With DFT-PBEsol, we obtain for the BaPtSi(2 1 0) surface (space group P2_13, cubic) a work function of 3.2 eV. Calculations on GaAl2P3 (space group Cc, monoclinic) with DFT (r2SCAN) yield a shear modulus μ of 53 GPa and a modulus of elasticity in tension of 134 GPa. With DFT (r2SCAN), we obtain for the (10-10) surface of Mn2GeC (space group P63/mmc) a work function of 4.3 eV. Calculations on the SrLa2Y5NiBi6S2(10-116) surface (space group R3m, rhombohedral) with the study of a molecule's splitting in DFT (r²SCAN, on a path from the gas that only a learned potential relaxed) (remark: on the Ni side of (1 0 −1 16)) yield a r2SCAN H2(g) dissociative chemisorption barrier of 0 eV. Calculations on BaSrSi3O8 (space group P2_1/c, monoclinic) with DFT (r2SCAN) yield a volume of 15 Å³/atom. Calculations on Ca3SnO (space group P6_3/mmc, hexagonal) with hybrid DFT (HSE06) yield a calculated minimum direct energy gap of 0.88 eV, a calculated band gap with SOC of 0.81 eV, a density ρ of 3.63 g/cm^3 and an energy above the convex hull of competing phases of 29 meV per atom. Calculations on Cu2Au3Al12Si (space group C2/m, monoclinic) with DFT (r2SCAN) yield a net magnetic moment μ of 0.0 μB/atom. With r²SCAN+U, we obtain for LiMnPO4 (space group I212121) a bulk modulus K of 84 GPa. Calculations on LiVO2(OH)2 (space group C2/c, monoclinic) with hybrid DFT (HSE06) yield a calculated minimum direct energy gap of 4.64 eV. Calculations on Ca2Sc2O5 (space group R-3m, rhombohedral) with hybrid DFT (HSE06) yield a calculated energy gap of 5.5 eV. With r²SCAN+rVV10, we obtain for ordered ZnSe0.125S0.875 (space group Pm, monoclinic) a bulk modulus K of 79 GPa. With DFT (r2SCAN), we obtain for the Zr3Re5Os(11-20) surface (space group R-3, rhombohedral) a specific surface energy of 2.9 J/m^2. Calculations on SrZnSi (space group P6_3/mmc, hexagonal) with DFT (r2SCAN) yield a net magnetic moment μ of 0.0 μB/atom. Calculations on Sm9Fe8Ge12O48 (space group P1) with r²SCAN+U yield a density ρ of 5.91 g/cm^3 and an energy above the convex hull of competing phases of 23 meV per atom. Calculations on the Ta5Ga2Sn(1 0 0) surface (space group Fmmm, orthorhombic) with RPBE yield a ΔE_H (RPBE) of -0.90 eV, a *OH adsorption energy ΔE from RPBE of -1.48 eV and a RPBE-calculated ΔE_ads(H) − ΔE_ads(OH) of 0.59 eV. Calculations on NaSrGaO3 (space group Pna2_1, orthorhombic) with DFT (r2SCAN) yield an E_form of -2.4 eV per atom. Calculations on the Ca3V17O20(01-15) surface (space group R-3m, rhombohedral) with r²SCAN+U (remark: with the H2O split) yield a H2O adsorption energy at a metal or metalloid cation site of -0.96 eV and a relative energy of adsorption ΔE_ad(CO) − ΔE_ad(H2O) at a surface metal or metalloid ion of -0.32 eV. Calculations on Mg4MnTaN6 (space group Fdd2, orthorhombic) with DFT (r2SCAN) yield a net magnetic moment μ of 0.2 μB/atom. Calculations on the TiRuO4(0 1 0) surface (space group Cmmm, orthorhombic) with DFT (r2SCAN) yield a r²SCAN ΔE_ads(H) of -1.08 eV. Calculations on Be2GaGeSiN5 (space group C222, orthorhombic) with DD-RSH-CAM with spin-orbit coupling yield a calculated energy gap of 5.3 eV. With DFT (r2SCAN), we obtain for a He interstitial (He_i) in Hf2Ta4Rh5Ir2Sb7 (space group P1, triclinic) (remark: in a cell of 20 atoms) a change in cell volume induced by one extra helium atom of 2.2 Å³. With hybrid DFT (HSE06), we obtain for Li2MoO4 (space group R-3) an E_form of -2.2 eV per atom. Measurements on Li2MoO4 (R-3) find a formation enthalpy of -1520 kJ/mol (298.15 K, National Bureau of Standards evaluation of thermochemical measurements). With r²SCAN+rVV10, we obtain for CaMgS2 (space group P3m1, trigonal) a volume of 23 Å³/atom. Calculations on Zr2Ru4PbSn (space group P4/mmm, tetragonal) with hybrid DFT (HSE06) yield a calculated minimum direct energy gap of 0.32 eV and a calculated band gap with SOC of 0.29 eV.